Simulation summary

We ran r2SCAN on LaAsO$_3$ (space group P2$_1$/m, #11) and found that its modulus of rigidity (G) is 47.5 GPa, its Young's modulus (Y) is 124 GPa, its Poisson's ratio σ is 0.31, its D$_{calc}$ is 6.13 g/cm³, its K is 106 GPa and its universal anisotropic index is 1.2.
We ran r2SCAN on Cu2ZnSnS4 (space group I-4) and found that its modulus of rigidity (G) is 32.1 GPa, its Young's modulus (Y) is 84.5 GPa, its Poisson's ratio σ is 0.32, its D$_{calc}$ is 4.60 g/cm³, its K is 77.1 GPa and its universal anisotropic index is 0.91. Experiment gives Cu2ZnSnS4 (I-4) a density of 4.564 g/cm³ (kesterite, 300 K, X-ray) and a bulk modulus of 74 GPa (ordered kesterite, 300 K, high-pressure powder XRD).
When the Co-Ni compound Co$_2$Ni$_5$ (space group C2/c, #15) is calculated with r2SCAN, the modulus of rigidity (G) is 90.1 GPa, the Young's modulus (Y) is 238 GPa, the Poisson's ratio σ is 0.32, the D$_{calc}$ is 9.23 g/cm³, the K is 222 GPa and the universal anisotropic index is 0.41.
When Sc$_6$BiP$_2$S$_3$ (space group C2/m, #12) is calculated with r2SCAN, the modulus of rigidity (G) is 59.2 GPa, the Young's modulus (Y) is 146 GPa, the Poisson's ratio σ is 0.23, the D$_{calc}$ is 4.49 g/cm³, the K is 89.6 GPa and the universal anisotropic index is 0.30.
We ran r2SCAN on ZnAu2O4 (space group I41/amd) and found that its modulus of rigidity (G) is 28.7 GPa, its Young's modulus (Y) is 77.6 GPa, its Poisson's ratio σ is 0.35, its D$_{calc}$ is 8.76 g/cm³, its K is 59.2 GPa and its universal anisotropic index is 3.4.
We ran r2SCAN on Lu$_2$Nb$_2$O$_7$ (lutetium niobium oxide) (space group Fd$\bar{3}$m, #227) and found that its modulus of rigidity (G) is 90.0 GPa, its Young's modulus (Y) is 234 GPa, its Poisson's ratio σ is 0.30, its D$_{calc}$ is 8.10 g/cm³, its K is 196 GPa and its universal anisotropic index is 0.28.
We ran r2SCAN+rVV10 on BaSrZn2 (space group R3m) and found that its modulus of rigidity (G) is 7.4 GPa, its Young's modulus (Y) is 19.4 GPa, its Poisson's ratio σ is 0.30, its D$_{calc}$ is 4.06 g/cm³, its K is 15.2 GPa and its universal anisotropic index is 2.1.
We ran r2SCAN on arsenopyrite-type RhP$_2$ (space group P2$_1$/c, #14) and found that its modulus of rigidity (G) is 119 GPa, its Young's modulus (Y) is 293 GPa, its Poisson's ratio σ is 0.23, its D$_{calc}$ is 6.04 g/cm³, its K is 180 GPa and its universal anisotropic index is 0.53. Experimentally, it has a density of 6.12 g/cm³ (arsenopyrite, 298 K).
We ran r2SCAN on NbMn2Pt9 (space group P4/mmm) and found that its modulus of rigidity (G) is 96.8 GPa, its Young's modulus (Y) is 256 GPa, its Poisson's ratio σ is 0.32, its D$_{calc}$ is 17.8 g/cm³, its K is 239 GPa and its universal anisotropic index is 0.34.
When LaRh2B2N (space group I4/mmm) is calculated with r2SCAN, the modulus of rigidity (G) is 86.7 GPa, the Young's modulus (Y) is 228 GPa, the Poisson's ratio σ is 0.32, the D$_{calc}$ is 8.36 g/cm³, the K is 210 GPa and the universal anisotropic index is 0.36.
We ran r2SCAN on the Sc-Mg-Au compound Sc$_2$MgAu$_2$ (space group P4/mbm, #127) and found that its modulus of rigidity (G) is 30.4 GPa, its Young's modulus (Y) is 82.4 GPa, its Poisson's ratio σ is 0.36, its D$_{calc}$ is 8.29 g/cm³, its K is 95.3 GPa and its universal anisotropic index is 0.17.
We ran r2SCAN on the Sr-Ag-In compound SrAgIn$_2$ (space group Cmcm, #63) and found that its modulus of rigidity (G) is 24.9 GPa, its Young's modulus (Y) is 63.7 GPa, its Poisson's ratio σ is 0.28, its D$_{calc}$ is 6.78 g/cm³, its K is 47.0 GPa and its universal anisotropic index is 0.60.
We ran r2SCAN on CaGa2O4 (space group Pbcm) and found that its modulus of rigidity (G) is 61.3 GPa, its Young's modulus (Y) is 149 GPa, its Poisson's ratio σ is 0.21, its D$_{calc}$ is 4.91 g/cm³, its K is 69.4 GPa and its universal anisotropic index is 1.4.
We ran r2SCAN on ScPd4Ga2Al (space group R-3m) and found that its modulus of rigidity (G) is 38.4 GPa, its Young's modulus (Y) is 106 GPa, its Poisson's ratio σ is 0.38, its D$_{calc}$ is 8.72 g/cm³, its K is 145 GPa and its universal anisotropic index is 1.2.
When BaMg$_2$Si$_2$O$_7$ (space group C2/c, #15) is calculated with r2SCAN, the modulus of rigidity (G) is 42.7 GPa, the Young's modulus (Y) is 106 GPa, the Poisson's ratio σ is 0.24, the D$_{calc}$ is 3.72 g/cm³, the K is 67.0 GPa and the universal anisotropic index is 0.49.
When Sc$_8$Ge$_3$Se$_4$S (space group R$\bar{3}$m, #166) is calculated with r2SCAN, the modulus of rigidity (G) is 57.2 GPa, the Young's modulus (Y) is 140 GPa, the Poisson's ratio σ is 0.22, the D$_{calc}$ is 4.70 g/cm³, the K is 84.1 GPa and the universal anisotropic index is 0.33.